Simulation summary

crystal, space group, system, theory, remark, result, measured
marcasite-type RuSb₂, Pnnm, -, r2SCAN+rVV10, -, ΔH_f -0.30 eV atom⁻¹, "formation enthalpy = -50.39 kJ/mol, or -0.1741 eV/atom (powder, high-temperature direct synthesis calorimetry)"
NdNbO4, P2/c, -, r2SCANh, -, atomic volume 13.2 Å³ per atom, NdNbO4 (C2/c): volume = 13.14 Å³/atom (diffraction)
sillenite Bi₁₂GeO₂₀, -, -, "an independent-particle absorption spectrum (r2SCAN, shifted to HSE06's gap)", -, calculated offset of the absorption edge above E_g 0.34 eV; refractive-index anisotropy at 589 nm 0.000; 589 nm refractive index 2.39, "refractive index = 2.6 (single crystal, at 633 nm)"
Mo₂O₃, R3̄c, "temperature: 300, mass of: O, mass: 48.0", "Boltzmann equation in r2SCAN+U, with O's mass set to 48", without scattering by spins, "Tr(κ_ph)/3 at T = 300 K from the phonon Boltzmann equation at the r2SCAN+U level, with one atomic species assigned a different mass 23.32 W m⁻¹ K⁻¹; maximum directional κ_lat at T = 300 K from the phonon BTE with r²SCAN+U force constants and an artificial mass for one element 32.59 W m⁻¹ K⁻¹; κ_lat along the lowest-conductivity axis (T = 300 K, BTE, r²SCAN+U, mass of one atomic species changed) 18.69 W m⁻¹ K⁻¹; lattice thermal conductivity anisotropy ratio κ_max/κ_min at 300 K (BTE, r2SCAN+U, one element's mass changed) 1.74; directionally averaged lattice thermal conductivity of the isotopically pure crystal at 300 K from the Boltzmann transport equation using r²SCAN+U, with an altered atomic mass for one element 24.12 W m⁻¹ K⁻¹; a-axis lattice thermal conductivity at 300 K (BTE, r2SCAN+U, atomic mass of one element modified) 18.69 W m⁻¹ K⁻¹", -
Al₄CON₂, I4̄2m, -, r²SCAN, -, theoretical density 3.16 g/cc; ΔE vs. competing phases 73 meV/atom; cohesive energy (E_coh) 5.80 eV atom⁻¹, -
BaCr₂VO₆, C2/m, -, r2SCAN+U, -, K_0 119 GPa, -
BeSiB₂N₄, Pmn2₁, -, HSE, -, atomic volume 7.0 Å³ per atom, -
AuGe₂, Pbca, -, optB86b-vdW, -, ΔH_f 0.04 eV atom⁻¹, -